Calculated properties

With PBEsol, we obtain for ZrWC2 in P-6m2 a bulk modulus of 281 GPa.
Calculations on GaCuSTe in Pm, no. 6 with PET-OMat-S (machine-learned potential) yield a bulk modulus of 21 GPa.
With PET-OMAD-S (machine-learned potential), we obtain for rock-salt InN in Fm$\bar{3}$m, no. 225 a bulk modulus of 172 GPa. Experiment gives it a bulk modulus of 170 GPa (rocksalt).
With PBEsol, we obtain for CuPt-ordered Ga$_{0.5}$Al$_{0.5}$As a bulk modulus of 71 GPa.
Calculations on CuSe in Fm$\bar{3}$m, no. 225 with PBE yield a bulk modulus of 88 GPa.
Calculations on alpha-AlF$_3$ with LDA (remark: doubtful: it relaxed to a cell whose proportions differ from the given one's by over 8%) yield a bulk modulus of 60 GPa. In experiments on it, the bulk modulus is 53.06 GPa (powder, 295 K, diamond-anvil X-ray diffraction).
Calculations on CdZnTe2 in P3m1 with Stillinger-Weber (force field) yield a bulk modulus of 48 GPa.
Calculations on ZnCd$_2$MgSe$_4$ in P3m1, no. 156 with MACE-MPA-0+D3(BJ) (machine-learned potential) yield a bulk modulus of 48 GPa.
With PBEsol, we obtain for rock-salt TaC a bulk modulus of 347 GPa. Experiment gives it a bulk modulus of 330 GPa (298 K, isothermal).
With PET-OMat-S+D3(BJ) (machine-learned potential), we obtain for ordered InP$_{0.4}$As$_{0.6}$ in C2, no. 5 a bulk modulus of 57 GPa.
Calculations on ScSe in Fm$\bar{3}$m, no. 225 (at the lattice parameters of ScS) with PBE yield a bulk modulus of 147 GPa.
Calculations on HfGeO$_4$ in Cmmm, no. 65 with PBEsol yield a bulk modulus of 228 GPa. In the lab, HfGeO4 (I41/a) shows a bulk modulus of 242 GPa.
Calculations on antiperovskite Co$_4$N with r2SCAN yield a bulk modulus of 231 GPa.
Calculations on GdOBr in P4/nmm, no. 129 with PBEsol yield a bulk modulus of 31 GPa.
With MACE-MPA-0 (machine-learned potential), we obtain for Mo3Fe3In2 in R-3m a bulk modulus of 151 GPa.
Calculations on GeVN$_2$ in R$\bar{3}$m, no. 166 with PET-OMat-S (machine-learned potential) yield a bulk modulus of 119 GPa.
With SevenNet-l3i5 (machine-learned potential), we obtain for PdCo$_2$VSi$_2$ in P2$_1$/m, no. 11 a bulk modulus of 190 GPa.
Calculations on Ni$_2$MnZr in Amm2, no. 38 with PET-OMat-S (machine-learned potential) yield a bulk modulus of 126 GPa.
With PBE, we obtain for Si3C in P-4m2 a bulk modulus of 122 GPa.
With SevenNet-0 (machine-learned potential), we obtain for ordered In$_{0.6}$Ga$_{0.4}$P in R3m, no. 160 a bulk modulus of 60 GPa.
With Stillinger-Weber (force field), we obtain for ZnHgSeTe in R3m a bulk modulus of 56 GPa.
Calculations on NbTa$_2$HfC$_4$ in Pmm2, no. 25 with PET-OMAD-S (machine-learned potential) yield a bulk modulus of 280 GPa.
Calculations on Cu$_2$Na in Fd$\bar{3}$m, no. 227 (at the lattice parameters of NaAg$_2$) with LDA yield a bulk modulus of 12 GPa.
Calculations on YAl2InN4 in P2/m with r2SCAN yield a bulk modulus of 211 GPa.
Calculations on CrInNa$_2$O$_4$ in C2/m, no. 12 with MACE-MPA-0 (machine-learned potential) yield a bulk modulus of 98 GPa.
Calculations on NbTiCSi in R3m, no. 160 with MACE-MPA-0 (machine-learned potential) yield a bulk modulus of 163 GPa.
Calculations on AlGa$_2$ScSe$_6$ in R3, no. 146 with LDA yield a bulk modulus of 79 GPa.
With PBE, we obtain for bcc Mo a bulk modulus of 261 GPa. Experiment gives Mo (Im-3m) a bulk modulus of 272.5 GPa (bcc).
Calculations on TaNbBi2 in Imm2 with LDA yield a bulk modulus of 132 GPa.
Calculations on rock-salt VC in Fm-3m with WC yield a bulk modulus of 326 GPa.
Calculations on SnPbSSe in Pmm2, no. 25 with LDA yield a bulk modulus of 52 GPa.
Calculations on InTe in P6$_3$/mmc, no. 194 with PBE+D3(BJ) yield a bulk modulus of 24 GPa. When InTe (I4/mcm) is measured, the bulk modulus is 28.7 GPa (high-pressure diffraction).